vdW-DF-cx gives GaBNAs (Pmn21, orthorhombic) (remark: doubtful: it includes the strain energy of another functional's geometry) a heat of formation of -0.37 eV per atom. r2SCAN gives a neutral tantalum-site vacancy (V_Ta) in MoWTa (I4mm, tetragonal) (calculated in a cell of 27 atoms) a N(E) within ~0.4 eV of E_F of 0.608 states/eV per atom. LDA gives a neutral gallium-site vacancy (V_Ga) (site 1 of 3) in AlGaSb2 (Pm, monoclinic) (24-atom supercell, elemental reference states) (remark: doubtful) a formation energy of 2.19 eV. PBEsol gives the (010) MnP-type platinum monogermanide surface (7.4 Å slab) a N(E) within ~0.2 eV of E_F of 0.425 states/eV per atom. PBE+D4 predicts that the (11-20) Bi2Mg2Sr surface (P-3m1, trigonal) (4.8 Å slab) has a valence band maximum below the vacuum level of 4.60 eV. PBE predicts that the (100) AgYCaGe surface (C2/m, monoclinic) (5.5 Å slab) has a surface energy of 0.60 J m-2. PBE predicts that a (100)-oriented slab of nickel monosilicide (≈8 Å thick, Si → Ge substitution at the outermost Si sites) has an electron work function of 4.69 eV. PBEsol predicts that a sulfur-on-arsenic substitution (S_As) in Mg2AsBr (R3m, rhombohedral) (25% S-doped) has a lattice parameter along the a axis of 4.336 angstrom, a c-axis length of 20.67 angstrom, a mean dopant–neighbour distance over the 4 closest atoms of 2.498 angstrom and a change in average atomic volume of -1.089 %. r2SCAN predicts that the (110) SnTiSe4 surface (Imma, orthorhombic) (8.0 Å slab) (remark: doubtful: it includes the strain energy of another functional's geometry) has a surface energy of 0.26 J m-2. r2SCAN gives hexagonal Laves phase Cr2Nb an average volume per atom of 13.8 A^3/atom. Experimentally, Cr2Nb (Fd-3m) has a volume of 14.13 Å³/atom (diffraction). PBEsol gives Ga substituting for C in lonsdaleite (C) (P63/mmc) (1 in 72) (remark: doubtful) a total magnetic moment per cell of 0.106 μB and a largest atomic spin magnetic moment of 0.009 μB. LDA predicts that a zinc-on-indium substitution (Zn_In) in indium antimonide (P3m1, trigonal) (1 in every 18 substituted) (remark: doubtful: it includes the strain energy of another functional's geometry) has a substitutional energy of 0.64 eV. LDA (VWN) predicts that a sheet of YCl (R-3m) (2 layers) has a N(E) within ~0.2 eV of E_F of 1.745 states/eV per atom. revTPSS predicts that a tantalum-on-tungsten substitution (Ta_W) in tungsten trioxide (P-421m, tetragonal) (12.5% Ta-doped) has a theoretical energy separation between the highest filled and lowest empty states of 0.000 eV. HSEsol predicts that the (11-20) CuPt-type GaInAs2 surface (6.3 Å slab) has an electron affinity (EA) of 4.47 eV. r2SCAN gives a fluorine-on-oxygen substitution (F_O) in anatase-type zirconia (I41/amd, tetragonal) (5% F-doped) a lattice parameter along the a axis of 4.044 angstrom, a c-axis length of 10.62 angstrom, a mean dopant–neighbour distance over the 3 closest atoms of 2.250 angstrom and a change in average atomic volume of 0.755 %. PBE predicts that a 2D form of BiInBr6 has a valence band maximum below the vacuum level of 7.20 eV. PBE gives the (111) iron surface (Fm-3m, cubic) (15.7 Å slab) (remark: doubtful) an electron work function of 4.61 eV. In experiments on Fe (Im-3m), the work function is 4.81 eV ((111) face). r2SCAN+D4 gives a silicon-on-aluminum substitution (Si_Al) (site 1 of 2) in Al2In5P7 (Cm, monoclinic) (1 in every 6 substituted) (remark: doubtful) a total magnetic moment per cell of 0.375 μB and a largest atomic spin magnetic moment of 0.054 μB. PBE predicts that beta-zinc pyrophosphate (C2/m, monoclinic) has a lattice parameter along the a axis of 6.675 angstrom, a lattice parameter b of 8.390 angstrom, a c-axis length of 4.568 angstrom, a mass per unit volume of 4.100 g/cm³, an average nearest-neighbor distance of 1.633 angstrom and a β (conventional cell) of 105.2 degrees. Experiment gives Zn2P2O7 (α, C2/c) a density of 4.13 g/cm³ (single crystal, X-ray density, X-ray diffraction). PBE+D3(BJ) predicts that PtSTe (P-3m1, trigonal) has a theoretical energy band gap of 0.00 eV. PBE+D3(BJ) gives a neutral selenium-site vacancy (V_Se) in copper(II) selenide (P4/nmm, tetragonal) (32-atom supercell, Se-rich conditions) a formation energy of 1.67 eV. PBEsol gives Ni substituting for Ag (site 2 of 2) in K2Ag2SiGeO6 (C2) (1 in 6) a substitutional energy of 0.71 eV. r2SCAN predicts that the (111) surface of alpha-Sn (Fd-3m) (7.6 Å film, hydrogen-capped) has a valence band maximum below the vacuum level of 4.81 eV. PBE gives Be2CaGe2 (P4/nmm, tetragonal) a N(E) within ~0.4 eV of E_F of 0.157 states/eV per atom. PBEsol gives a platinum-on-silver substitution (Pt_Ag) in Al2AgNiRu (I4mm, tetragonal) (1 in every 5 substituted) a substitutional energy of -1.09 eV. PBE predicts that ZrHf2C3 (P-3m1, trigonal) has a N(E) within ~0.4 eV of E_F of 0.144 states/eV per atom. PBE gives a neutral C interstitial in ZrSiC2 (R3m) (28-atom cell) a maximum host-atom displacement of 0.543 angstrom. HSE06+D3(BJ) gives a bismuth-on-germanium substitution (Bi_Ge) (site 1 of 2) in SnGe2SiO8 (Cmm2, orthorhombic) (1 in every 4 substituted) a theoretical max. energy gap near E_F of 1.261 eV and a theoretical energy separation between the highest filled and lowest empty states of 0.000 eV. PBEsol gives a neutral oxygen-site vacancy (V_O) (next to 2 Sc and 1 Ta) in wolframite-type scandium tantalate (24-atom supercell, elemental reference states) a formation energy of 6.78 eV. LDA gives the (100) Al2GaAs3 surface (Imm2, orthorhombic) (8.1 Å slab) an electron affinity (EA) of 4.19 eV. rVV10 predicts that Sn substituting for As in chalcopyrite CdGeAs2 (I-42d) (1 in 16) has a theoretical energy separation between the highest filled and lowest empty states of 0.000 eV.